DFT results

Formula & Symmetry & Case & Method & Remark & Calculated VBM–CBM gap [eV] & experiment \\
\hline
Ni & - & thin (0001)-oriented layer, t ≈ 10 Å, outermost Ni atoms replaced with Au & vdW-DF2 & - & 0.0 & - \\
TlGeF$_{3}$ & P2$_{1}$/m & ultrathin sheet, 1L nanosheet & HSE06@PBE & - & 5.5 & - \\
Pb$_{2}$SnSeTe$_{2}$ & P$\bar{3}$m1 & (10$\bar{1}$0) slab, film thickness 11.8 Å & HSE06 & - & 0.8 & - \\
zinc-blende GaP & F$\bar{4}$3m & (110) slab, film thickness 9.7 Å & LDA & - & 0.8 & bulk GaP (zincblende, F-43m): band gap = 2.25 eV (300 K) \\
W2CuLiNaO8 & P1 & - & PBE & doubtful & 0.6 & - \\
In$_{2}$ScAlN$_{4}$ & Cm & (010) slab, film thickness 8.6 Å & PBE & - & 1.1 & - \\
CNH$_{6}$F & R3m & ultrathin sheet, 3L & PBE+D3(BJ) & - & 0.7 & - \\
CdHgZnS3 & P3m1 & (11-20) surface, 4.1 Å film & PBE & - & 1.9 & - \\
LaI$_{3}$ & R$\bar{3}$ & - & PBE0 & - & 4.3 & LaI3 (Cmcm): band gap = 3.3 eV \\
alpha-PbF$_{2}$ & Pnma & (010) slab, film thickness 3.9 Å & PBEsol & - & 4.5 & bulk PbF2 (CaF2 type, Fm-3m): band gap = 5.0 eV (approximate) \\
ordered Ga$_{0.5}$Al$_{0.5}$As & Cm & (010) slab, film thickness 8.0 Å & HSE06@PBE & - & 2.2 & - \\
zinc-blende InSb & F$\bar{4}$3m & - & PBE0 & - & 0.0 & band gap = 0.18 eV (cubic, 300 K) \\
MgZnAl$_{4}$O$_{8}$ & F$\bar{4}$3m & - & HSE06+D3(BJ) & - & 6.7 & - \\
CrMnTe$_{2}$ & P4/mmm & (110) slab, film thickness 5.7 Å & LDA & - & 0.0 & - \\
Al$_{3}$As$_{2}$Sb & Imm2 & - & HSE06 & - & 1.7 & - \\
MnCoAl$_{2}$ & P4/mmm & (110) slab, film thickness 4.0 Å & r2SCAN & - & 0.0 & - \\
Y3Sc2InN6 & Cm & - & r2SCAN & - & 1.1 & - \\
MoSTe & P63mc & sheet, 1 layer & PBE & - & 1.2 & - \\
Bi3SbTe6 & Cm & sheet, 1 layer & PBE+D3 & - & 0.9 & - \\
Zn4Se2TeS & I-42m & (100) surface, 5.7 Å film & PBEsol & - & 2.1 & - \\
BAs & - & thin (110)-oriented layer, thickness ≈ 14 Å & HSE06+D3(BJ) & - & 1.0 & - \\
K & Im$\bar{3}$m & - & RPBE & - & 0.0 & band gap = 0 eV (a metal, no gap) \\
Pd3Zn & P63/mmc & (0001) surface, 6.8 Å film & PBE & - & 0.0 & - \\
Cd$_{2}$ZnS$_{2}$Se & Imm2 & (010) slab, film thickness 18.2 Å & PBEsol+D3(BJ) & - & 1.3 & - \\
SnSi4C3Ge2 & R3m & - & WC & - & 0.0 & - \\
alpha-V$_{2}$O$_{5}$ & Pmmn & (010) slab, film thickness 17.3 Å & r2SCAN & - & 1.3 & bulk V2O5 (orthorhombic Pmmn): optical gap = 2.08 eV (powder, 300 K, UV-vis diffuse reflectance) \\
zinc-blende Si$_{0.5}$Ge$_{0.5}$ & - & (110) slab, 5.9 Å slab, dangling bonds saturated with H & HSEsol & - & 2.1 & Si0.5Ge0.5 (alloy, amorphous): optical gap = 1.43 eV (film, hydrogenated a-Si,Ge:H, about 50 at.% Ge, magnetron sputtered, Tauc plot) \\
Cs2Mg2Br3I3 & Pm & - & PBE0@PBE & - & 5.4 & - \\
Si3GeC4 & P-43m & - & PBE0 & - & 3.3 & - \\
α-quartz GeO2 & P3221 & (0001) surface, 7.6 Å film & PBEsol & - & 2.8 & bulk GeO2 (hexagonal, quartz type, P3121): band gap = 6.6 eV \\
SnGeSeTe & R3m & (11$\bar{2}$0) slab, film thickness 19.1 Å & HSE06 & - & 0.8 & - \\
Pd$_{2}$Ni$_{3}$ & C2/m & (100) slab, film thickness 7.3 Å & PBEsol & - & 0.0 & - \\